With PBE+D3, we obtain for LiYF4 [I41/a] a lattice constant a of 5.183 Å and a lattice constant c of 10.768 Å. Measurements on LiYF4 (I41/a) find a = 5.17, c = 10.74 Å (single crystal).
With B3LYP, we obtain for NaTl-type InLi a lattice constant a of 6.917 Å. Measurements on InLi (Fd-3m) find a = 6.8 Å (B32).
With HSE06+D3, we obtain for δ-Y₂S₃ a lattice constant a of 10.065 Å, a lattice constant b of 3.966 Å, a lattice constant c of 17.326 Å and a cell angle β of 98.68 degrees.
With r2SCAN meta-GGA, we obtain for LaAu2Ge2 [I4/mmm] a lattice constant a of 4.476 Å and a lattice constant c of 10.470 Å. Experimentally, it has a = 4.422, c = 10.45 Å (ThCr2Si2-type tetragonal, 300 K, powder XRD).
With DFT (PBE), we obtain for UB₄ (uranium boride) [P4/mbm, No. 127] a lattice constant a of 7.019 Å and a lattice constant c of 3.946 Å. As measured, UB4 (P4/mbm) has a = 7.08, c = 3.978 Å (ThB4 type, X-ray diffraction).
With revPBE, we obtain for Cu₂MnIn intermetallic [Fm3̄m, No. 225] a lattice constant a of 6.265 Å. Experimentally, it has a = 6.206 Å (L21, 298 K).
With DFT (PBEsol), we obtain for CsTi3Bi5 [P6/mmm] a lattice constant a of 5.735 Å and a lattice constant c of 9.437 Å.
With HSEsol, we obtain for TbVO4 [I41/amd] a lattice constant a of 7.099 Å and a lattice constant c of 6.225 Å. As measured, TbVO4 (I41/amd) has a = 7.177, c = 6.329 Å.
Calculations on magnetoplumbite-type Fe₁₂SrO₁₉ with r²SCAN0 yield a lattice constant a of 5.861 Å and a lattice constant c of 22.896 Å. In experiments on it, a = 5.885 Å (magnetoplumbite).
With optB86b-vdW, we obtain for RbAuI₃ (rubidium gold iodide) [C2/m, No. 12] a lattice constant a of 13.325 Å, a lattice constant b of 7.925 Å, a lattice constant c of 8.563 Å and a cell angle β of 118.65 degrees. In experiments on RbAuI3 (C2/m), a = 13.447, b = 7.873, c = 8.767 Å (single crystal, 200 K, single-crystal X-ray diffraction, on the paper's own axes).
Calculations on c-Zr₃N₄ [I4̄3d, No. 220] with DFT (PBE) yield a lattice constant a of 6.782 Å. In the lab, it shows a = 6.74 Å (powder).
Calculations on Nd2Te3 [Pnma] with BLYP yield a lattice constant a of 12.562 Å, a lattice constant b of 4.521 Å and a lattice constant c of 12.471 Å. When Nd2Te3 (Pnma) is measured, a = 12.186, b = 4.387, c = 11.869 Å (153 K, diffraction, on the paper's own axes).
Calculations on fcc Al with r²SCAN+D4 yield a lattice constant a of 3.976 Å. As measured, Al (Fm-3m) has a = 4.05 Å (fcc, 298 K, X-ray diffraction).
With LAK, we obtain for TiS₃ (titanium sulfide) [P2₁/m, No. 11] a lattice constant a of 5.119 Å, a lattice constant b of 3.451 Å, a lattice constant c of 9.039 Å and a cell angle β of 97.40 degrees. In experiments on TiS3 (P21/m), a = 4.973, b = 3.405, c = 8.815 Å (powder XRD at room temperature, on the paper's own axes).
Calculations on AgBiP2S6 [P-1] with LAK yield a lattice constant a of 6.578 Å, a lattice constant b of 7.404 Å, a lattice constant c of 9.832 Å, a cell angle α of 92.51 degrees, a cell angle β of 90.79 degrees and a cell angle γ of 94.71 degrees. As measured, it has a = 6.383, b = 7.144, c = 9.537 Å (single crystal, 298 K, single-crystal X-ray diffraction, on the paper's own axes).
With revPBE+D3, we obtain for alpha-Al₂O₃ [R3̄c, No. 167] a lattice constant a of 4.776 Å and a lattice constant c of 13.027 Å. As measured, Al2O3 (R-3c) has a = 4.758, c = 12.991 Å (α).
With DFT (PBE), we obtain for cubic perovskite TiCaO₃ a lattice constant a of 3.880 Å. Experimentally, it has a = 3.85 Å (cubic perovskite, pseudocubic).
With r2SCAN meta-GGA, we obtain for Ta4AlC3 [P63/mmc] a lattice constant a of 3.125 Å and a lattice constant c of 24.168 Å. In experiments on it, a = 3.08, c = 23.7 Å (MAX phase).
Calculations on Ru3Sn7 [Im-3m] with r²SCAN+D3 yield a lattice constant a of 9.351 Å. When Ru3Sn7 (Im-3m) is measured, a = 9.353 Å (293 K, diffraction).
With revTPSS, we obtain for benitoite-type TiBaSi₃O₉ a lattice constant a of 6.673 Å and a lattice constant c of 9.856 Å. When it is measured, a = 6.64, c = 9.795 Å (benitoite).
With HSE06+D3, we obtain for C14 Al₂Hf a lattice constant a of 5.170 Å and a lattice constant c of 8.535 Å. Measurements on it find a = 5.25, c = 8.68 Å.
Calculations on YbAgGe [P-62m] with BEEF-vdW yield a lattice constant a of 7.257 Å and a lattice constant c of 4.295 Å. In the lab, it shows a = 7.052, c = 4.139 Å (diffraction).
With revPBE, we obtain for zincospiroffite (Zn₂Te₃O₈) (remark: it relaxed far from the starting structure) a lattice constant a of 14.469 Å, a lattice constant b of 5.208 Å, a lattice constant c of 12.804 Å and a cell angle β of 100.85 degrees. Measurements on it find a = 12.681, b = 5.2, c = 11.786 Å (single crystal, single-crystal X-ray diffraction, on the paper's own axes).
Calculations on A15 Mo₃Si with HSEsol yield a lattice constant a of 4.829 Å. In the lab, it shows a = 4.89 Å.
Calculations on tetragonal TlSe [I4/mcm, No. 140] with r²SCAN+rVV10 yield a lattice constant a of 8.023 Å and a lattice constant c of 7.027 Å. As measured, TlSe (I4/mcm) has a = 8.04, c = 7.01 Å (TlSe type).
Calculations on Heusler Ni2HfAl [Fm-3m] with vdW-DF3-opt2 yield a lattice constant a of 6.050 Å. Experiment gives it a = 6.081 Å (Cu2MnAl type).
Calculations on AuCl3 [P21/c] with r²SCAN-L yield a lattice constant a of 6.586 Å, a lattice constant b of 11.159 Å, a lattice constant c of 6.532 Å and a cell angle β of 112.89 degrees. Experiment gives it a = 6.57, b = 11.04, c = 6.44 Å (X-ray cell quoted from Acta Cryst. 11, on the paper's own axes).
With revPBE, we obtain for antifluorite Be₂B a lattice constant a of 4.597 Å. Experiment gives it a = 4.67 Å (cubic).
With r²SCAN+rVV10, we obtain for Y3Fe5O12 [Ia-3d] a lattice constant a of 12.317 Å. In experiments on it, a = 12.376 Å.
Calculations on L21 MnRu₂Ge with OFR2 yield a lattice constant a of 5.937 Å. Experimentally, it has a = 5.985 Å (L21, 298 K).
With revTPSS, we obtain for monoclinic Ga2S3 [Cc] a lattice constant a of 11.267 Å, a lattice constant b of 6.470 Å, a lattice constant c of 7.060 Å and a cell angle β of 121.02 degrees. In the lab, it shows a = 11.127, b = 6.412, c = 7.038 Å (monoclinic alpha'-Ga2S3, 300 K, powder XRD, on the paper's own axes).
With DFT (PBEsol), we obtain for C15 ZrMo2 [Fd-3m] a lattice constant a of 7.530 Å. Experimentally, ZrMo2 (Fd-3m) has a = 7.596 Å (C15).